[rVV10] SnMoSe4 (Cm) (remark: without LO-TO splitting): highest phonon wavenumber at q = 0 (without LO–TO splitting) = 244 1/cm
[r2SCAN] NiPt (R-3m), +0.75% biaxial strain in the (10-10) plane (remark: without LO-TO splitting): highest phonon wavenumber at q = 0 (without LO–TO splitting) = 223 1/cm
[r2SCAN] TaTi2SiC4 (P3m1), -2.4% [0001] uniaxial strain (remark: without LO-TO splitting): highest phonon wavenumber at q = 0 (without LO–TO splitting) = 778 1/cm
[PBEsol] ordered AlAs0.75Sb0.25 (Pmm2), under 3 GPa pressure (remark: without LO-TO splitting): highest phonon wavenumber at q = 0 (without LO–TO splitting) = 385 1/cm
[SevenNet-0 (machine-learned potential)] BaCaBeSb2 (Cmc2_1) (remark: without LO-TO splitting): highest phonon wavenumber at q = 0 (without LO–TO splitting) = 326 1/cm
[PET-OMat-S (machine-learned potential)] Li2TlAsBr6 (R-3), at the lattice parameters of Li2TlSbBr6 (remark: without LO-TO splitting): highest phonon wavenumber at q = 0 (without LO–TO splitting) = 248 1/cm
[HSE06] rutile NbO2, at the lattice parameters of MoO2 (remark: without LO-TO splitting): highest phonon wavenumber at q = 0 (without LO–TO splitting) = 612 1/cm
[HSE06] InScCu2O2Te2 (P4mm), under 5 GPa pressure (remark: without LO-TO splitting): highest phonon wavenumber at q = 0 (without LO–TO splitting) = 533 1/cm
[HSE06] TaNO (C2/m) (remark: without LO-TO splitting): highest phonon wavenumber at q = 0 (without LO–TO splitting) = 979 1/cm [expt.: TaNO (P21/c): highest zone-centre phonon = 835 cm⁻¹ (powder, Raman at ambient conditions)]
[PBEsol] In4N3Sb (P3m1), at the lattice parameters of In4N3As (remark: without LO-TO splitting): highest phonon wavenumber at q = 0 (without LO–TO splitting) = 523 1/cm
[PBEsol] RbBa2O6At (R-3) (remark: without LO-TO splitting): highest phonon wavenumber at q = 0 (without LO–TO splitting) = 633 1/cm
[SevenNet-0 (machine-learned potential)] CaTiTeO6 (P312) (remark: without LO-TO splitting): highest phonon wavenumber at q = 0 (without LO–TO splitting) = 634 1/cm